## tetragonal N4TaZr4 (space group I4/m, tetragonal), (001) surface plane, 4.6 Å thick film
optPBE-vdW results
remark: doubtful: it includes the strain energy of another functional's geometry
specific surface energy: 1.71 J/m^2

## orthorhombic AlAsInSb (space group Pmmn, orthorhombic)
HSE06 results
density of states N(E) averaged over approximately EF ± 0.4 eV: 0.338 states/eV per atom

## rhombohedral As3PSc8Se4 (space group R-3m, rhombohedral), chlorine dopant on a selenium site (Cl_{Se}) (site 1 of 2), 1 out of 8
r2SCAN results
lattice parameter a: 7.694 Å
lattice parameter c: 19.04 Å
doped-site bond distance d_avg, averaged over the 6 nearest neighbours: 2.936 Å
per-atom volume change ΔV/V0: 0.209 %

## orthorhombic AgCNS (space group Pnnm)
PBEsol results
lattice parameter a: 6.886 Å
cell length b: 11.23 Å
lattice parameter c: 4.090 Å
experimental value: a = 7.043, b = 11.219, c = 4.083 Å (diffraction, on the paper's own axes)

## WC-type zirconium monotelluride, calcium dopant on a zirconium site (Ca_{Zr}), 5.56% Ca doping
LDA results
density of states N(E) averaged over approximately EF ± 0.4 eV: 0.475 states/eV per atom

## Cd4Hg2S5Te (space group C222), neutral F interstitial, 24-atom cell
HSE06 results
computed max. energy gap near EF: 1.435 eV
computed electronic gap between occupied and empty levels: 0.000 eV

## rhombohedral Bi2InTe4 (space group R-3m, rhombohedral)
r2SCAN+D4 results
cell volume per atom: 33.5 Å^3/atom

## Mg3Hf2TaN6 (space group C2/m), neutral Mg vacancy (site 2 of 2), 36-atom cell
PBEsol results
density of states N(E) averaged over approximately EF ± 0.4 eV: 0.095 states/eV per atom

## Zn5S2SeTe2 (space group I-4m2)
MACE-MPA-0 (machine-learned potential) results
remark: without LO-TO splitting
highest-frequency Γ mode without LO–TO splitting: 281 cm^-1

## tetragonal Ag2Mg3Rh (space group P4/mmm, tetragonal)
r2SCAN+rVV10 results
density of states N(E) averaged over approximately EF ± 0.4 eV: 0.291 states/eV per atom

## monoclinic BiS5Sb3Te (space group Pm, monoclinic)
r2SCAN results
me*: 0.28 m_e

## monoclinic HfN16Ti11 (space group Pm, monoclinic)
r2SCAN results
formation energy per atom: -1.60 eV/atom

## B2 NiAl (space group Pm-3m), Hf substituting for Al, 12.5% Hf
r2SCAN+rVV10+SOC results
density of states N(E) averaged over approximately EF ± 0.4 eV: 0.471 states/eV per atom

## rhombohedral MgPb4S2Se3 (space group R3m, rhombohedral), (11-20) surface plane, 8.3 Å thick film
TASK results
remark: doubtful: the cells may differ in a second way, such as a distortion that only some of them made, so their differences needn't come from the stated change
EA: 2.23 eV

## hexagonal pentaniobium trisilicide (space group P6_3/mcm, hexagonal), platinum dopant on a silicon site (Pt_{Si}), 1 out of 12
r2SCAN results
density of states N(E) averaged over approximately EF ± 0.4 eV: 0.641 states/eV per atom

## pyrite-type palladium pernitride (space group Pa-3, cubic), arsenic dopant on a nitrogen site (As_{N}), 1 out of 32
AM05 results
remark: doubtful: it includes the strain energy of another functional's geometry
energy of substitution: 1.62 eV